Simulation summary

Compound, Space group, Case, Theory, Remark, Result, expt.
RbHgH3, "Pm-3m, cubic", -, PBE, -, "near-Fermi-level density of states (DOS, window half-width ≈ 0.2 eV) 0.127 states/eV per atom", -
SnGeCSe, "R3m, rhombohedral", -, PBEsol, -, "near-Fermi-level density of states (DOS, window half-width ≈ 0.2 eV) 0.436 states/eV per atom; avg. Fermi velocity vF 6.669 10⁵ m/s", -
CoAgAl2, "P4/mmm, tetragonal", -3% biaxial strain in the (001) plane, r2SCAN, -, "near-Fermi-level density of states (DOS, window half-width ≈ 0.2 eV) 0.279 states/eV per atom; avg. Fermi velocity vF 7.338 10⁵ m/s; degree of spin polarisation around EF 30.87 %; highest spin moment of any atom 0.566 Bohr magnetons", -
GaP, "P63/mmc, hexagonal", at 1.5 GPa, rev-vdW-DF2, -, "near-Fermi-level density of states (DOS, window half-width ≈ 0.2 eV) 0.075 states/eV per atom", -
AlB3As4, "Imm2, orthorhombic", -, PBE+D3(BJ), -, "near-Fermi-level density of states (DOS, window half-width ≈ 0.2 eV) 0.066 states/eV per atom", -
InSb, "P4/mmm, tetragonal", at 0.5 GPa, PBE, -, "near-Fermi-level density of states (DOS, window half-width ≈ 0.2 eV) 0.519 states/eV per atom; avg. Fermi velocity vF 11.06 10⁵ m/s", -
GaSn2, "Fm-3m, cubic", -, PBEsol, doubtful, "near-Fermi-level density of states (DOS, window half-width ≈ 0.2 eV) 0.631 states/eV per atom; avg. Fermi velocity vF 9.691 10⁵ m/s", -
TaReS2Se2, P-6m2, -, PBE+D3(BJ), -, "near-Fermi-level density of states (DOS, window half-width ≈ 0.2 eV) 0.683 states/eV per atom; degree of spin polarisation around EF 20.87 %; highest spin moment of any atom 0.292 Bohr magnetons", -
NbWTe4, -, "2D sheet, +3% uniaxial strain in its plane, at right angles to a shortest lattice vector", PBEsol, -, "near-Fermi-level density of states (DOS, window half-width ≈ 0.2 eV) 0.708 states/eV per atom; E_strained − E_unstrained 7.211 meV atom⁻¹; 2D uniaxial stress σ (positive in tension) 2.194 N/m", -
Mn6InGaC2, Fm-3m, spins alternating (111) planes, PBEsol, -, "near-Fermi-level density of states (DOS, window half-width ≈ 0.2 eV) 0.878 states/eV per atom; highest spin moment of any atom 1.611 Bohr magnetons; ΔE vs. FM start 11.72 meV per Mn atom", -
NiP2S4, "C2/m, monoclinic", -, PBE, -, "near-Fermi-level density of states (DOS, window half-width ≈ 0.2 eV) 0.230 states/eV per atom", -
VSn2S6, "P-3m1, trigonal", -1.5% uniaxial strain along [0001], rev-vdW-DF2, -, "near-Fermi-level density of states (DOS, window half-width ≈ 0.2 eV) 0.340 states/eV per atom; degree of spin polarisation around EF 82.71 %; highest spin moment of any atom 1.169 Bohr magnetons; E_strained − E_unstrained 0.683 meV atom⁻¹; applied uniaxial stress (σ > 0 for tension) -0.462 GPa", -
Mo, "Im-3m, cubic", -, PBE, -, "near-Fermi-level density of states (DOS, window half-width ≈ 0.2 eV) 0.615 states/eV per atom; avg. Fermi velocity vF 8.055 10⁵ m/s; GH 121.2 GPa; isotropic Young's modulus in the Voigt–Reuss–Hill (VRH) scheme 315.3 GPa; single-crystal elastic constant C11 468.8 GPa; single-crystal elastic constant C12 161.2 GPa", "shear modulus = 119.64 GPa (polycrystal, 298 K), Young's modulus = 324 GPa (bcc), C11 = 440.8 GPa (bcc, single crystal, 298 K), C12 = 176 GPa (single crystal, 293 K, ultrasonic)"
WMo, Cmmm, -, LDA, -, "near-Fermi-level density of states (DOS, window half-width ≈ 0.2 eV) 0.536 states/eV per atom; avg. Fermi velocity vF 8.130 10⁵ m/s; E − E(Cmm2) -2.95 meV atom⁻¹", -
Ru2Co, "P-3m1, trigonal", -, vdW-DF-cx, -, "near-Fermi-level density of states (DOS, window half-width ≈ 0.2 eV) 1.462 states/eV per atom; avg. Fermi velocity vF 3.773 10⁵ m/s; degree of spin polarisation around EF -2.78 %; highest spin moment of any atom 1.041 Bohr magnetons", -
PtMnSb, F-43m, -, r2SCAN, -, "near-Fermi-level density of states (DOS, window half-width ≈ 0.2 eV) 0.301 states/eV per atom; avg. Fermi velocity vF 8.152 10⁵ m/s; degree of spin polarisation around EF 42.19 %; highest spin moment of any atom 4.120 Bohr magnetons", "ordered moment = 4.02 μB (for Mn, the spin part alone, by x-ray magnetic circular dichroism)"